First-principles data

formula	space group	case	method	remark	work function [eV]	experimental value
Pd2InSb	-	thin (100)-oriented layer, film thickness ~8 Å, plane indexed on the ordered lattice	r²SCAN	-	4.5	-
(11-20) ZrMoCN surface	P3m1, no. 156	t_film = 9.0 Å	LDA	-	4.0	-
PtCu5	Cmmm	(010) surface, 5.4 Å film	GGA-PBEsol	doubtful	4.7	-
(0001) β-tungsten silicide surface	-	t_film = 13.3 Å	LDA	-	4.4	WSi2 (I4/mmm): work function 4.62 eV
(010) ordered Hf0.25Ti0.75N surface	C2/m, no. 12	t_film = 7.6 Å	GGA-PBEsol	-	3.2	-
(010) C54 titanium digermanide surface	-	t_film = 6.4 Å	optB88-vdW	-	4.8	-
(110) Nb4CrN5 surface	I4/mmm, no. 139	t_film = 8.6 Å	r²SCAN	not the ground state	3.0	-
(110) LiRhAl2 surface	Fm-3m, no. 225	t_film = 12.7 Å	GGA-PBE	-	4.2	-
(010) VW3 surface	Cmmm, no. 65	t_film = 11.1 Å	LDA	-	5.0	-
(110) rocksalt scandium monobismuthide surface	-	t_film = 6.3 Å	GGA-PBEsol	-	4.1	-
RhSi (rhodium monosilicide)	P21/c, no. 14	(010) face, t_film = 4.6 Å	GGA-PBE	-	4.8	-
(110) fcc palladium surface	-	t_film = 5.5 Å	GGA-PBEsol	-	5.1	work function 5.2 eV (single crystal, (110) face, photoemission)
silver subfluoride (Ag2F)	P-3m1, no. 164	(11-20) face, t_film = 7.4 Å	r2SCAN+D3(BJ)	-	4.2	-
GeSb2Se2Te2	R3m	sheet, 2 layers	LDA	doubtful	4.3	-
(11-20) ZrWC surface	P3m1, no. 156	t_film = 7.9 Å	GGA-PBE	-	3.3	-
CoSi2	-	(110) film, about 9 Å thick, with V for the outermost Si	GGA-PBEsol	-	4.7	-
(110) Ti2AgCu surface	P4mm, no. 99	t_film = 8.9 Å	LDA	-	4.6	-
(001) PtPb4 surface	Ccce, no. 68	t_film = 6.7 Å	GGA-PBE	-	3.7	-
TlPb	-	thin (11-20)-oriented layer, approx. thickness: 10 Å, orientation: {110} (parent cubic basis), substitution: Sn for outermost Pb	GGA-PBE	-	3.7	-
YCl	-	sheet	HSE	-	4.7	-
NiSi	Pmmn	(010) surface, 11.4 Å film	r²SCAN	-	5.0	NiSi (Pnma): work function 4.7 eV
(010) NbW surface	Cmmm, no. 65	t_film = 20.5 Å	PBEsol+SOC	-	4.7	-
(010) ordered WGe0.5Si1.5 surface	Cmmm, no. 65	t_film = 4.0 Å	GGA-PBEsol	-	4.5	-
SnPb2SiCGe3	Amm2	(010) surface, 20.7 Å film	r²SCAN	-	4.5	-
(110) TiNiSi surface	F-43m, no. 216	t_film = 5.9 Å	GGA-PBEsol	-	4.3	-
(11-20) Cu2SeBr surface	R3m, no. 160	t_film = 5.8 Å	PBE+D3	-	5.6	-
Ni2B (dinickel boride)	I4/mcm, no. 140	(101) face, t_film = 4.9 Å	GGA-PBE	-	4.9	-
(11-20) AgCuZn3 surface	P3m1, no. 156	t_film = 8.5 Å	GGA-PBE	-	4.2	-
(100) CaCo2P2 surface	I4/mmm, no. 139	t_film = 5.8 Å	revPBE	-	3.6	-
(0001) hexagonal tantalum disilicide surface	-	t_film = 13.1 Å	GGA-PBEsol	-	4.3	TaSi2 (P6422): work function 4.75 eV
(110) Na2CdSi surface	F-43m, no. 216	t_film = 7.4 Å	GGA-PBEsol	-	2.7	-
FeRh (iron rhodium)	-	thin (110)-oriented layer, ca. 10 Å thick, outermost iron exchanged for indium	GGA-PBEsol	-	4.4	-